First-principles data

| crystal | symmetry | system | functional | remark | result | expt. |
|---|---|---|---|---|---|---|
| CuAgCoBr4 | I-4 | - | r2SCAN+rVV10 | - | V/N 26.5 Å³/atom | - |
| ordered MnS₀.₂₅Te₀.₇₅ | R3m, no. 160 | - | PBEsol | not the ground state | magnetization M 2.37 μ_B/atom | - |
| lithium niobium oxide (Li₃NbO₄) | I-42m, no. 121 | - | r2SCAN | - | static εr 6.3 | Li3NbO4 (I-43m): static permittivity 15.8 (ceramic, at microwave frequency, sintered at 930 C for 2 h) |
| ZnCN₂ | R-3m, no. 166 | - | r2SCAN | - | calculated band gap 2.53 eV | ZnCN2 (I-42d): band gap 4.32 eV (indirect gap) |
| intermetallic NbVW | Imma, no. 74 | - | PBEsol | - | V/N 15.9 Å³/atom | - |
| Sc2SeTe | R-3m | - | MACE-MPA-0 (machine-learned potential) | - | Hill-averaged shear modulus GH 36.31 GPa; isotropic Young's modulus in the Voigt–Reuss–Hill (VRH) scheme 91.50 GPa; single-crystal elastic constant C11 107.0 GPa; single-crystal elastic constant C12 30.76 GPa; single-crystal elastic constant C13 47.27 GPa; single-crystal elastic constant C33 109.8 GPa | - |
| intermetallic Nb₂Pt | I4/mcm, no. 140 | - | PBEsol | without LO-TO splitting | highest Γ-point phonon frequency 268 cm^-1 | - |
| intermetallic Mo₃Pb | Pm-3n, no. 223 | on the lattice of Mo3Sn | r2SCAN | without LO-TO splitting | highest Γ-point phonon frequency 229 cm^-1 | - |
| BaSr2MgSi2O8 | P-3m1 | - | HSE06 | - | V/N 13.1 Å³/atom | - |
| Ca2AgO6I | R3 | +1.5% uniaxial strain along [1-100] | PBEsol | - | V/N 14.4 Å³/atom | - |
| Pt2Pd3 | I4/mmm | - | r2SCAN-L | - | N(E) within ~0.2 eV of EF 2.004 states/eV per atom | - |
| MgScPtCu | F-43m | - | AM05 | - | N(E) within ~0.2 eV of EF 0.585 states/eV per atom; average electron speed at the Fermi level 5.986 10⁵ m/s | - |
| magnesium lead tin sulfide (MgPb₃SnS₅) | R3m, no. 160 | - | rev-vdW-DF2 | doubtful: the gap is so narrow that the bands may be crossed or inverted | calculated band gap 0.14 eV | - |
| VS | P-6m2 | on the lattice of TiS | TPSS | - | calculated band gap 0.00 eV | - |
| AlBP₂ | Pmn2₁, no. 31 | - | PET-OMat-S (machine-learned potential) | - | V/N 15.9 Å³/atom | - |
| magnesium cadmium zinc selenide (MgCdZn₂Se₄) | P3m1, no. 156 | - | WC | - | calculated band gap 0.85 eV | - |
| intermetallic MgRh₅ | P-62m, no. 189 | - | r2SCAN | - | enthalpy of formation -0.10 eV atom⁻¹ | - |
| sodium lithium gold carbide (Na₂LiAu₃C₆) | R32, no. 155 | - | HISS | - | hole effective mass (harmonic mean over directions) 0.843 mₑ; Hill-averaged shear modulus GH 19.65 GPa; isotropic Young's modulus in the Voigt–Reuss–Hill (VRH) scheme 50.83 GPa; single-crystal elastic constant C11 24.51 GPa; single-crystal elastic constant C12 17.02 GPa; single-crystal elastic constant C13 0.79 GPa | - |
| CdZnSSe | P3m1 | -0.8% biaxial strain in the (0001) plane | r2SCAN | - | V/N 23.8 Å³/atom | - |
| titanium tungsten oxide (Ti₃WO₈) | Immm, no. 71 | - | HSE12 | - | N(E) within ~0.4 eV of EF 0.041 states/eV per atom; spin polarization P close to the Fermi level 81.58 %; maximum site-projected spin moment 0.939 μ_B | - |
| indium aluminum selenide (InAlSe₃) | Cc, no. 9 | - | HSE06 | - | calculated density 4.498 g/cm3; mean distance to the closest neighbouring atom 2.405 Å; lattice parameter a 6.910 Å; cell parameter along the b axis 12.32 Å; lattice parameter c 6.802 Å; cell angle beta (conventional cell) 105.0 degrees | - |
| intermetallic ScTiZr₆Cu₄ | I4mm, no. 107 | - | HSEsol | - | N(E) within ~0.4 eV of EF 0.449 states/eV per atom | - |
| B2 NiAl | Pm-3m | +2% uniaxial strain along [110] | HSE06 | - | calculated band gap 0.00 eV | unstrained NiAl (CsCl structure, Pm-3m): band gap 0 eV (metallic, no gap) |
| Cd₃Hg₂Se₂Te₃ | R3m, no. 160 | - | Stillinger-Weber (force field) | - | V/N 31.4 Å³/atom | - |
| intermetallic PdAu | P-3m1, no. 164 | - | r2SCAN+SOC | - | V/N 16.2 Å³/atom | - |
| Ti₂Rh₂AsP | P-4m2, no. 115 | - | HLE16 | - | calculated band gap 0.60 eV | - |
| Al3B2As5 | R3m | -2.4% biaxial strain in the (10-10) plane | r2SCAN | without LO-TO splitting | highest Γ-point phonon frequency 693 cm^-1 | - |
| HfPb₂GeO₈ | Cmm2, no. 35 | - | optPBE-vdW | - | V/N 12.9 Å³/atom | - |
| zinc selenide (ZnSe) | P4₂/mnm, no. 136 | - | r2SCAN | - | total energy per atom referenced to the zinc-blende (B3) structure 53.17 meV atom⁻¹ | - |
| intermetallic IrSn₂ | I4/mcm, no. 140 | on the lattice of CoSn2 | r2SCAN | - | mean distance to the closest neighbouring atom 2.730 Å; mean distance between the iridium site and the 10 closest atoms 2.733 Å | - |
| BaSr3Al8 | P3m1 | - | SCAN | doubtful: it includes the strain energy of another functional's geometry | enthalpy of formation -0.24 eV atom⁻¹ | - |
| intermetallic VMnIn | I4mm, no. 107 | - | MACE-MPA-0 (machine-learned potential) | without LO-TO splitting | highest Γ-point phonon frequency 193 cm^-1 | - |